formula  space group  case  functional  remark  result  experiment
Cr2CN  P-6m2  +2.4% biaxial strain in the (10-10) plane  PBE  -  DOS near E_F (about ±0.2 eV) 0.485 states/eV per atom  -
tetragonal perovskite PbTiO3  -  +1.5% strain applied along the [110] axis  revPBE  -  E_strain 1.653 meV atom⁻¹; uniaxial stress (tension positive) 2.431 GPa  -
InTe  P-6m2, hexagonal  (0001) biaxial strain, ε = -0.75%  PBE+D4  -  V/N 35.1 Å³/atom  unstrained InTe (Fm-3m): volume = 29.22 Å³/atom (diffraction)
Sc2InN3  P-3m1, trigonal  (10-10) biaxial strain, ε = -2%  r2SCAN+D3(BJ)  -  directional harmonic mean hole mass ⟨1/m_h*⟩⁻¹ 0.421 m0  -
NiCo2Al3  P-3m1  -  PBE  -  DOS near E_F (about ±0.2 eV) 0.454 states/eV per atom; spin polarization near E_F 18.50 %; maximum local spin moment 0.525 μB; Drude plasma energy ħω_p averaged over directions 5.051 eV; unscreened plasma energy in the basal plane 5.037 eV; c-axis Drude plasma frequency 5.080 eV  -
ordered TaWSe2.5Te1.5  P3m1, trigonal  (0001) biaxial strain, ε = -1.5%  PBEsol  -  calculated E_g 0.00 eV  -
Cu2CrSiO5  P4/nmm, tetragonal  -  PBE+U  -  E_form -1.88 eV atom⁻¹  -
TaMnZn  Ama2, orthorhombic  -  PBE  -  DOS near E_F (about ±0.4 eV) 0.914 states/eV per atom  -
Cs2WBr3I3  R3m  -  PBE  -  V/N 41.7 Å³/atom  -
GeCrTe3  -  sheet, under an in-plane biaxial strain of +2.4%  PBE  -  CBM effective mass 0.62 m0  -
Pb6SSe4Te  P-6m2, hexagonal  -  PBE  -  V/N 37.3 Å³/atom  -
α-NaVO3  -  (001) biaxial strain, ε = +1%  r2SCANh  -  calculated lowest direct bandgap 4.416 eV  unstrained NaVO3 (C2/c): band gap = 3.1 eV (powder, 295 K, diffuse reflectance)
InAlSb2  Pmn21  -  HSE06  -  calculated lowest direct bandgap 1.014 eV  -
ordered Hf0.25Zr0.5Ti0.25O2  P-42m, tetragonal  -  PBEsol+U  doubtful  directional harmonic mean hole mass ⟨1/m_h*⟩⁻¹ 2.256 m0  -
ordered CaBr0.5I1.5  P3m1, trigonal  -  BLYP+D3  -  V/N 38.9 Å³/atom  -
CrNbCN  R3m, rhombohedral  -  SCAN  -  V/N 10.0 Å³/atom  -
B3N2P  Cm  -  GW (G₀W₀@PBE)  -  calculated E_g 1.65 eV  -
ordered Si0.5Ge0.5  P-6m2, hexagonal  -  PBEsol  -  Debye temperature derived from elastic moduli 449.5 K  -
AlInO3  P63/mmc, hexagonal  -  PBE  -  V/N 11.2 Å³/atom  -
In2GaP3  P3m1, trigonal  -  PBE  -  E_form -0.27 eV atom⁻¹  -
YCl3  R-3, rhombohedral  at 1 GPa  LDA  -  V/N 26.2 Å³/atom  YCl3 (C2/m) at ambient pressure: volume = 31.05 Å³/atom (diffraction)
Pt3NiSi4  Cmc21, orthorhombic  (001) biaxial strain, ε = -2%  PBEsol  -  V/N 13.9 Å³/atom  -
ordered WS1.5Se0.5  -  sheet, under an in-plane biaxial strain of +1%  PBE0@PBE  doubtful  ionization energy 6.36 eV  -
RuCoSnAl  P4mm  -  MACE-MPA-0 (machine-learned potential)  -  lowest Γ-point phonon frequency excluding acoustic modes (imaginary reported as negative) 130.9 cm-1  -
Ti2NbCN2  Immm  -  PBE  -  DOS near E_F (about ±0.2 eV) 0.365 states/eV per atom  -
Sr3Hf3Al16  C2/m, monoclinic  ε_biax = -3% in the (001) plane, all other strains zero  PBE  -  DOS near E_F (about ±0.4 eV) 0.369 states/eV per atom; half-trace of the in-plane stress tensor (compression negative) -6.646 GPa  -
buetschliite (K2CaC2O6)  -  (10-10) biaxial strain, ε = -2%  PBEsol  -  calculated E_g 4.43 eV  -
Ga4P3N  Cm, monoclinic  (010) biaxial strain, ε = +1.2%  GFN1-xTB (tight binding)  -  E_strain 2.609 meV atom⁻¹; half-trace of the in-plane stress tensor (compression negative) 1.700 GPa  -
SnPb3Te4  R3m, rhombohedral  -  PET-OMat-S (machine-learned potential)  -  bulk modulus B_0 30 GPa  -
Pb2Si  Imm2  -  PBE  -  V/N 34.9 Å³/atom  -
hcp Ir  -  at 15 GPa  MEAM (force field)  without LO-TO splitting  highest phonon wavenumber at q = 0 (without LO–TO splitting) 297 cm-1  -
Te-I  -  -  PBEsol  -  unit-cell edge length a 4.313 Å; length of lattice vector c 5.964 Å; mass density 6.615 g cm⁻³; avg. NN distance r_NN 2.912 Å  a = 4.46, c = 5.95 Å (trigonal), density = 6.24 g/cm³ (hexagonal (trigonal symmetry), 298 K)